Calculations on CaSrSn2O6 [P4/mmm, tetragonal] with PBE0@PBE yield a calculated band gap of 4.03 eV.
Calculations on Na2PtCl6 [Fm-3m] with DFT (PBEsol) yield a calculated band gap of 1.55 eV.
In experiments on GaAlO3 (alloy, R-3c), the band gap is 6.45 eV (film, XPS energy-loss onset). Calculations on GaAlO3 [Pmn2_1, orthorhombic] with DFT (r2SCAN) yield a calculated band gap of 3.21 eV.
Calculations on KScF4 [I-4m2, tetragonal] with GW (G₀W₀@PBE) yield a calculated band gap of 10.37 eV.
Calculations on Ga2AsCl [Pmn2_1, orthorhombic] with rev-vdW-DF2 yield a calculated band gap of 0.00 eV.
With WC, we obtain for NaSnN [P6_3mc, hexagonal] (-3% strain along [0001], no Poisson relaxation) a calculated band gap of 1.15 eV.
With DFT (r2SCAN), we obtain for BeY2As2Te [P-6m2] (on the lattice of BeLa2As2Te) a calculated band gap of 1.55 eV.
Calculations on Cd4S3Se [Pmm2] (+0.8% biaxial strain in the (001) plane) with PBEsol0 yield a calculated band gap of 2.19 eV.
With vdW-DF-cx, we obtain for BaSrHf2O6 [P4/mmm, tetragonal] ((001)-plane biaxial strain: +1.6%) a calculated band gap of 3.40 eV.
Calculations on a 2D slab of TiReS4 with DFT (PBE) yield a calculated band gap of 0.00 eV.
Calculations on a 2D slab of GeSc2S2Te2 (both in-plane lattice constants changed by -1%) with hybrid DFT (HSE06) yield a calculated band gap of 0.00 eV.
In the lab, BaZr0.5Sn0.5O3 (alloy, Pm-3m) shows a band gap of 4.2 eV (UV-vis diffuse reflectance at room temperature). Calculations on Ba2ZrSnO6 [P4/mmm, tetragonal] with WC yield a calculated band gap of 3.33 eV.
With DFT (PBE), we obtain for RbLaIrO4 [I4mm, tetragonal] ((100)-plane biaxial strain: +2%) a calculated band gap of 0.00 eV.
Calculations on YAlO3 [Imma] (+1% biaxial strain in the (001) plane) with HSE06@PBE yield a calculated band gap of 6.35 eV.
In experiments on GaP0.2As0.8 (alloy, F-43m), the band gap is 1.67 eV (polycrystal, 1e+17 carriers per cm³, 300 K, direct, electroreflectance). With DFT (r2SCAN), we obtain for Ga5PAs4 [R3m, rhombohedral] a calculated band gap of 1.15 eV.
With DFT (PBE), we obtain for NbWV2O8 [Imm2, orthorhombic] a calculated band gap of 0.00 eV.
Calculations on Sn3PtS7Se [R3m, rhombohedral] with PW91 yield a calculated band gap of 0.79 eV.
With HSE06@PBE, we obtain for SnWS5 [C2] (+4.5% shear strain between [010] and [100]) (remark: doubtful: the cells may differ in a second way, such as a distortion that only some of them made, so their differences needn't come from the stated change) a calculated band gap of 1.16 eV.
With DFT (PBEsol), we obtain for Li2AgNbO4 [P-6m2, hexagonal] a calculated band gap of 0.00 eV.
Calculations on Ni7Au [Fm-3m, cubic] with revPBE yield a calculated band gap of 0.00 eV.
Calculations on InAl2Sb3 [P3m1] with DFT (PBEsol) yield a calculated band gap of 0.52 eV.
With TPSS, we obtain for MgAlSe2I [P2/m, monoclinic] ([001]–[010] shear strain: +5.4%) a calculated band gap of 1.27 eV.
With DFT (r2SCAN), we obtain for O3-KCrS2 ((0001)-plane biaxial strain: -1.2%) a calculated band gap of 1.79 eV.
In the lab, FeSe2 (Pnnm) shows a band gap of 0.9 eV. Calculations on marcasite-type FeSe2 with DFT (PBEsol) (remark: doubtful) yield a calculated band gap of 0.32 eV.